Simulation summary

cubic SrVO3 [Pm-3m], +2.4% biaxial strain in the (110) plane / DFT-PBEsol / calculated band gap 0.00 eV
TiPBr [P3m1], -1.5% biaxial strain in the (0001) plane, other dimensions held / GW (G0W0@PBE) / calculated band gap 1.46 eV
scandium silver oxide (ScAgO2) [P63/mmc] / HSE03 / calculated band gap 3.29 eV [experimental value: ScAgO2 (R-3m): optical gap 3.8 eV (powder, diffuse reflectance)]
calcium bismuth chloride (Ca2BiCl) [P3m1], on the lattice of Ca2SbCl / DFT (LDA) / calculated band gap 0.77 eV
TaVSi4 [P2], +2% biaxial strain in the (100) plane, other dimensions held / DFT-PBE / calculated band gap 0.00 eV
C1 Hf1 N1 Ti1 [Cm], +1.5% uniaxial strain along [010] / DFT-r2SCAN / calculated band gap 0.00 eV
Rb2MgZnF6 [P4/mmm], +0.75% biaxial strain in the (001) plane / PBE+U / calculated band gap 5.48 eV
barium strontium zirconium oxide (BaSrZr2O6) [R3m], +2.25% biaxial strain in the (0001) plane, other dimensions held / HSE06@PBE / calculated band gap 5.03 eV
CaAl2ZrO6 [R32] / HSE06@PBE / calculated band gap 5.60 eV
lanthanum scandium aluminum oxide (La2ScAlO6) [P4/mmm] / DFT (LDA) / calculated band gap 2.86 eV
Pb3 S1 Te2 [P-3m1] / WC / calculated band gap 0.56 eV
infinite-layer SrFeO2, spins ferromagnetic / HSE03 / calculated band gap 0.00 eV
cadmium zinc sulfide (CdZn3S4) [P3m1], +1.5% biaxial strain in the (10-10) plane, other dimensions held / HSE06@PBE / calculated band gap 2.36 eV [experimental value: Cd0.25Zn0.75S (alloy, P63mc): band gap 3.2 eV (film, optical absorption)]
berthierite (FeSb2S4) [Pnma], -2.4% biaxial strain in the (001) plane / DFT (LDA) (remark: doubtful: the gap is so narrow that the bands may be crossed or inverted) / calculated band gap 0.02 eV
copper scandium aluminum oxide (Cu2ScAlO4) [P-3m1] / DFT-HSE06 / calculated band gap 3.27 eV
C1 Ge1 Pb1 Sn1 [Pmm2] / DFT (LDA) / calculated band gap 0.00 eV